Simulation summary

Task: estimate the PET-MAD-S 1.6 (machine-learned potential) result for HfZr3Nb4N8 in P-6m2, No. 187.
Answer: bulk modulus 243 GPa

Q: What does GGA-PBEsol give for MoAg in P21/m, No. 11?
A: The bulk modulus is 179 GPa.

Task: estimate the PET-MAD-S 1.6 (machine-learned potential) result for InGa2P2As in Imm2, No. 44.
Answer: bulk modulus 69 GPa

Task: estimate the GGA-PBE result for Si2GeC in P-4m2, No. 115.
Answer: bulk modulus 114 GPa

Q: What does PET-OMAD-S (machine-learned potential) give for HfZr2Si3N8 in P1?
A: The bulk modulus is 150 GPa.

Task: estimate the PET-OMat-S (machine-learned potential) result for Ga2Al2Bi3As in Fmm2.
Answer: bulk modulus 42 GPa

Q: What does PET-MAD-S 1.6 (machine-learned potential) give for Ge5Si3C4 in Pm?
A: The bulk modulus is 124 GPa.

Q: What does GGA-PBEsol give for Na3AsSe4 in P-421c, No. 114?
A: The bulk modulus is 22 GPa.

Q: What does PET-OMat-S (machine-learned potential) give for Ti2TaVGe2Si6 in C2, No. 5?
A: The bulk modulus is 151 GPa.

Task: estimate the GGA-PBEsol result for Mg2Cd2CaZnO6 in Cm, No. 8.
Answer: bulk modulus 108 GPa

Q: What does GGA-PBEsol give for Ge3SnSi2N8 in C2?
A: The bulk modulus is 197 GPa.

Task: estimate the SevenNet-l3i5 (machine-learned potential) result for rock-salt HfN.
Answer: bulk modulus 260 GPa
When HfN (Fm-3m) is measured, the bulk modulus is 260 GPa.

Task: estimate the MACE-MPA-0 (machine-learned potential) result for HfZrTiSiO8 in I-4m2, No. 119.
Answer: bulk modulus 198 GPa

Task: estimate the rev-vdW-DF2 result for ZrTiPt2Te8 in P2/m, No. 10.
Answer: bulk modulus 39 GPa

Task: estimate the MACE-MPA-0 (machine-learned potential) result for HfZr3Nb2N6 in P-6m2, No. 187.
Answer: bulk modulus 295 GPa

Q: What does PET-OMAD-S (machine-learned potential) give for SiSn in F-43m?
A: The bulk modulus is 56 GPa.

Q: What does PET-OMat-S (machine-learned potential) give for chalcopyrite BeSiAs2 in I-42d?
A: The bulk modulus is 76 GPa.

Q: What does SevenNet-0 (machine-learned potential) give for InScAlGaO6 in R3, No. 146?
A: The bulk modulus is 184 GPa.

Task: estimate the GGA-PBE result for Sn2PbMg3Se6 in C2/m, No. 12.
Answer: bulk modulus 54 GPa

Q: What does GGA-PBEsol give for In4AsP2Sb in I-42m, No. 121?
A: The bulk modulus is 56 GPa.

Task: estimate the SevenNet-l3i5 (machine-learned potential) result for Co2Ni2Cu3Pd in Pmm2, No. 25.
Answer: bulk modulus 197 GPa

Task: estimate the MACE-MPA-0 (machine-learned potential) result for Pb3HgSeTe3 in Amm2, No. 38.
Answer: bulk modulus 22 GPa

Task: estimate the SevenNet-0 (machine-learned potential) result for GaSc2AlO6 in R3.
Answer: bulk modulus 178 GPa

Task: estimate the GGA-PBEsol result for Ge7C in P3m1, No. 156.
Answer: bulk modulus 80 GPa

Q: What does r²SCAN give for SiGeN2O in P21?
A: The bulk modulus is 103 GPa.

Q: What does GGA-PBEsol give for L10 PdPt in P4/mmm, No. 123?
A: The bulk modulus is 249 GPa.

Task: estimate the GGA-PBEsol result for CdMg3SeTeS2 in Pmm2, No. 25.
Answer: bulk modulus 50 GPa

Task: estimate the r²SCAN result for VFeBi in F-43m, No. 216.
Answer: bulk modulus 153 GPa

Q: What does GGA-PBE give for Cs2Rb3KBr6 in Cmmm?
A: The bulk modulus is 13 GPa.

Q: What does PET-OMat-S (machine-learned potential) give for Y2Sc2Si3 in P-6m2, No. 187?
A: The bulk modulus is 61 GPa.

Q: What does SevenNet-l3i5 (machine-learned potential) give for Hf3Ti5Si8 in Pm, No. 6?
A: The bulk modulus is 148 GPa.

Task: estimate the SevenNet-0 (machine-learned potential) result for Ni2GeSi in Pmn21, No. 31.
Answer: bulk modulus 148 GPa